Computed values

yttrium tantalum oxide YTaO4 (P4/nbm, no. 125) by GGA-PBEsol (remark: without LO-TO splitting) -> highest Γ-point phonon frequency 789 cm⁻¹ [measured: YTaO4 (C2/c): highest zone-centre phonon 825 cm⁻¹ (powder, Raman at room temperature)]
ordered PbZr0.5Ti0.5O3 (Pmm2, no. 25), under uniaxial strain of -2% in the [001] direction by GGA-PBE -> theoretical VBM–CBM gap 2.4 eV
zirconium selenide ZrSe2 (P42/nmc, no. 137) by GGA-PBE (remark: without LO-TO splitting) -> highest Γ-point phonon frequency 223 cm⁻¹
ordered Sc0.75Ga0.25N (C2/m, no. 12) by GGA-PBE -> theoretical minimum direct band gap 1.302 eV
wurtzite MgTe (P63mc, no. 186), under 1.5 GPa by GGA-PBE -> relative change in volume ΔV/V_0 -3.985 %
W4SeS7 (R3m), -1% biaxial strain in the (0001) plane by GLLB-SC -> theoretical VBM–CBM gap 1.4 eV
Pd2Au (Cmcm), at 8 GPa by GGA-PBEsol -> electronic density of states near the Fermi level (within about 0.2 eV) 1.206 states/eV per atom
Eu-Ag compound EuAg5 (P6/mmm, no. 191), biaxially strained by +1% in the (0001) plane by GGA-PBE -> ε_zz (z normal to the (0001) plane) -0.816 %
palladium nickel germanide PdNiGe2 (P21/m, no. 11) by r²SCAN+rVV10 -> electronic density of states near the Fermi level (within about 0.2 eV) 0.329 states/eV per atom
strontium niobium titanium oxide Sr2NbTiO6 (I4/m, no. 87) by SevenNet-0 (machine-learned potential) -> ΔE_f -3.0 eV per atom
ordered Ga0.8Al0.2N (I-4m2, no. 119), biaxially strained by +1.5% in the (100) plane by GGA-PBE -> theoretical VBM–CBM gap 1.7 eV [measured: Ga0.8Al0.2N (alloy, P63mc): optical gap 3.88 eV (film, 298 K, n-type, on sapphire, transmission cut-off near 320 nm, optical transmission)]
CaCN2 (R-3m), +1.5% shear strain between [0001] and [1-100] by GGA-PBE -> hole effective mass m_h* harmonically averaged over directions 0.875 m0, strain energy per atom 0.099 meV atom⁻¹, τ 0.146 GPa